When Cu2SnS3 (Cmc21) is calculated with r²SCAN, the K/G is 2.50, the speed of longitudinal sound waves is 4.89 km/s, the shear wave velocity is 2.50 km/s, the v$_{m}$ is 2.80 km/s, the θ$_{Debye}$ is 307 K and the minimum lattice thermal conductivity is 0.75 W/m·K. Experimentally, Cu2SnS3 (phase not stated) has a longitudinal speed of sound of 4.95 km/s (298 K, ultrasonic) and a Debye temperature of 214 K.

We ran r²SCAN on Y4Mg3Au (P4/mmm) and found that its compression modulus is 52 GPa.

We ran r²SCAN on La$_{3}$Au$_{7}$Si$_{4}$ (C2/m) and found that its volume-normalised absorption cross-section of a small spherical particle in water over 400–700 nm is 16 μm²/μm³ and its volume-normalised absorption cross-section of a small spherical particle in water over 700–1350 nm is 4.8 μm²/μm³.

When Ba$_{3}$Cu$_{4}$As$_{4}$ (C2/m) is calculated with r²SCAN (remark: metallic, and in good metals electrons carry most of the heat), the K/G is 1.33, the speed of longitudinal sound waves is 3.79 km/s, the shear wave velocity is 2.32 km/s, the v$_{m}$ is 2.56 km/s, the θ$_{Debye}$ is 265 K and the minimum lattice thermal conductivity is 0.57 W/m·K.

We ran r2SCAN+U shifted to the HSE06 gap on KCrP$_{2}$O$_{7}$ (P2$_{1}$/c) and found that its principal refractive index at 589 nm (36° from a) is 1.65, its refractive index (589 nm, 53° from c) is 1.66 and its refractive index at 589 nm for light polarized along b is 1.67.

When NdRhIn (P-62m) is calculated with r²SCAN, the In 5p PDOS per atom integrated over occupied states is 2.0 and the indium 5p band centre (filled states only, Fermi level at zero) is -2.39 eV.

When Sr5Ir6O18 (Im-3) is calculated with r²SCAN, the interband ε$_{2}$ at 0.5 eV is 34, the interband ε$_{2}$ at 0.75 eV is 14, the interband ε$_{2}$ at 1 eV is 6.8, the interband ε$_{2}$ at 1.25 eV is 3.7, the interband ε$_{2}$ at 1.5 eV is 2.8 and the interband ε$_{2}$ at 2 eV is 0.82.

We ran r2SCAN+rVV10 shifted to the HSE06 gap on C$_{10}$H$_{10}$Br$_{2}$N$_{2}$O$_{3}$ (P$\bar{1}$) and found that its refractive index for 589 nm light polarised at an angle of 60° to the b-axis is 1.58, its refractive index (589 nm, 22° from c) is 1.84 and its principal refractive index at 589 nm (26° from a) is 1.93.

When YRh5Sn2 (Immm) is calculated with r²SCAN, the Sn 5p PDOS per atom integrated over occupied states is 2.4 and the tin 5p band centre (filled states only, Fermi level at zero) is -3.60 eV.

We ran HSE on C$_{14}$H$_{13}$N$_{5}$O$_{5}$ (P$\bar{1}$) and found that its calculated band gap E$_{g}$ is 2.57 eV.

When FeSbO$_{2}$At (P2$_{1}$/m) is calculated with r2SCAN+rVV10, the m*$_{h}$,b is 0.47 m0.

We ran r²SCAN on Mn3Co (Immm) and found that its average interband ε₂ between 800 and 2500 nm is 27.

When RhTl3Cl7 (Cm) is calculated with r2SCAN+rVV10, the V$_{zz}$(Rh) is 5.04 ×10²¹ V/m² and the EFG asymmetry (Rh) is 0.70.

We ran r²SCAN on CaCN2 (P21/c) and found that its formation energy from the elements is -0.96 eV atom⁻¹. In experiments on CaCN2 (R-3m), the formation enthalpy is -351 kJ/mol (powder, 298 K, quoted from Barin's thermochemical tables).

We ran r²SCAN on Ti$_{2}$CSe (R3m) and found that its ε$_{1}$ at 633 nm is 3.0 and its imaginary part of the dielectric function at 633 nm is 15.

When Ni$_{2}$GeSi (P2$_{1}$/m) is calculated with r²SCAN, the mean Bader basin volume V$_{Bader}$ of Ni is 12.0 Å3, the mean Bader basin volume V$_{Bader}$ of Ge is 14.3 Å3 and the mean Bader basin volume V$_{Bader}$ of Si is 12.1 Å3.